{"formula": "spinel Hf3N4", "xc": "rev-vdW-DF2", "computed smallest direct gap [eV]": 1.056, "expt.": "Hf3N4 (I-43d): band gap 1.8 eV (at an unstated temperature, by x-ray absorption and emission)"}
{"formula": "MgZnSiGeO6", "sg": "No. 146", "case": "+3% biaxial strain in the (0001) plane", "xc": "r²SCAN", "mean electron effective mass [m_e]": 0.32}
{"formula": "Eu5Ge2Bi2", "sg": "No. 64", "xc": "PBE+U", "lattice constant a [Å]": 16.69, "lattice constant b [Å]": 8.596, "lattice constant c [Å]": 8.418}
{"formula": "α-AgSbS2", "sg": "C2/c", "case": "-1.5% uniaxial strain along [001]", "xc": "PBE0@PBE", "computed smallest direct gap [eV]": 3.009, "expt.": "unstrained AgSbS2 (miargyrite, C2/c): band gap 1.7 eV"}
{"formula": "gallium aluminum oxide (Ga3AlO6)", "sg": "No. 155", "case": "R32 order with 50% unlike pairs", "xc": "DFT-LDA", "remark": "doubtful: it includes the strain energy of another functional's geometry", "formation energy [eV/atom]": -2.5}
{"formula": "Ga2Al3P2As3", "sg": "Imm2", "case": "-3% biaxial strain in the (100) plane, other dimensions held", "xc": "HSE06@PBE", "computed band gap [eV]": 1.8}
{"formula": "MgSiN2", "sg": "No. 160", "xc": "GGA-PBE", "computed band gap [eV]": 1.5, "expt.": "MgSiN2 (wurtzite-type superstructure, orthorhombic, Pna21): band gap 5.6 eV (powder, X-ray absorption and emission spectroscopy)"}
{"formula": "MoPtNiAl3 intermetallic", "sg": "No. 38", "case": "on the lattice of CoPtNiAl3", "xc": "r²SCAN", "mean distance to the nearest neighbour [Å]": 2.485, "mean distance from the Mo site to its 8 nearest neighbours [Å]": 2.562}
{"formula": "KGaSe2", "sg": "I-42d", "xc": "PET-OMat-S (machine-learned potential)", "volume [Å³/atom]": 30}
{"formula": "Sc2InAlGaN5", "sg": "No. 8", "case": "+3% biaxial strain in the (001) plane, other dimensions held", "xc": "GGA-PBE", "remark": "doubtful", "energy relative to the unstrained cell [meV/atom]": 26.58}
{"formula": "InGa3Te2Se2", "sg": "No. 156", "xc": "PBE+D4", "computed smallest direct gap [eV]": 0.346}
{"formula": "SbB5N6", "sg": "R32", "case": "on the lattice of AlB5N6", "xc": "PBE+D3(BJ)", "remark": "doubtful", "density of states within about 0.4 eV of the Fermi level [states/eV per atom]": 0.376}